DFT results

Zn₂Hg₂CdSe₅ (I4̄m2), -1% biaxial strain in the (001) plane; r2SCAN meta-GGA; elastic strain energy: 0.884 meV atom⁻¹; mean in-plane stress σ∥ (positive = tensile): -0.539 GPa
BeZnSnPbP4 (I-4); DFT (PBEsol); enthalpy of formation: -0.10 eV atom⁻¹
InGeI₂Br (Cm); DFT (PBEsol); enthalpy of formation: -0.59 eV atom⁻¹
AlCuPt₂ (I4/mmm); WC; near-Fermi-level density of states (DOS, window half-width ≈ 0.2 eV): 0.235 states/eV per atom; mean Fermi speed: 9.674 10⁵ m/s
PtHfSSe₃ (P3m1); HSE06+D3; a: 3.681 Å; unit-cell parameter c: 11.72 Å; theoretical density: 7.756 g/cm^3; mean nearest-neighbour (NN) spacing: 2.533 Å; shortest S–X distance (X in the first shell): 2.534 Å; distance from sulfur to the furthest atom in its first coordination sphere: 2.534 Å
SrCO3 (P21/m); DFT-LDA; enthalpy of formation: -2.64 eV atom⁻¹ [measured: SrCO3 (Pnma): formation enthalpy = -290.9 kcal/mol (298 K)]
ordered Sn₀.₂₅Si₀.₇₅ (Imm2), +1.6% uniaxial strain along [001], other dimensions held; r²SCAN+rVV10; elastic strain energy: 2.828 meV atom⁻¹; tension-positive uniaxial stress: 2.417 GPa
CuPt (P4/nmm); HSE06 hybrid DFT; V/N: 13.5 Å^3/atom
SnAgBr₃ (P1); DFT (PBEsol); theoretical density: 4.564 g/cm^3; mean nearest-neighbour (NN) spacing: 2.690 Å; a: 4.317 Å; b lattice parameter: 6.015 Å; unit-cell parameter c: 6.939 Å; average distance from the Br site to the atoms in its nearest-neighbour shell: 2.863 Å
Zr4Ta4Se3S (I4mm); r²SCAN+D3(BJ); lowest zone-center optical phonon frequency (negative if imaginary): 67.50 cm^-1
SnZn₂Ru₄Ge (P4/mmm); DFT (PBEsol) (remark: without LO-TO splitting); ω_max(Γ): 263 cm^-1
Hf2Sn (Cmmm), -1% biaxial strain in the (100) plane; HSEsol; near-Fermi-level density of states (DOS, window half-width ≈ 0.2 eV): 0.443 states/eV per atom; elastic strain energy: 1.999 meV atom⁻¹; mean in-plane stress σ∥ (positive = tensile): -1.592 GPa
Cu₂PbSrP₂ (P3̄m1), on the lattice of SrPbCu2As2; MN12-SX; near-Fermi-level density of states (DOS, window half-width ≈ 0.2 eV): 0.067 states/eV per atom
AlAgS₂ (P3m1); DD-RSH-CAM; theoretical min. direct gap: 3.048 eV [measured: AlAgS2 (I-42d): band gap = 3.13 eV (single crystal, room-temperature gap)]
PbCaLi₂Br₆ (R3); TASK; mh* (harmonic average over directions): 2.139 m0
In₅CuY (P4/mmm); r2SCAN meta-GGA; intrinsic resistivity at 300 K: 16.1 μΩ-cm